Compound	Space group	System	observed	Functional	Result
MnP-type PtGe	Pnma	-	volume 16.08 Å³/atom (diffraction)	PBE	volume per atom 16.8 Å3/atom
tetragonal Ba2 O6 Ru1 Sn1	P4/mmm	biaxially strained by +1% in the (001) plane, cell otherwise fixed	-	PBEsol	DOS within ~0.2 eV of E_F 0.374 states/eV per atom; ΔE vs. the undeformed cell 2.720 meV atom⁻¹; average in-plane stress (σ_xx + σ_yy)/2 (tensile > 0) 3.114 GPa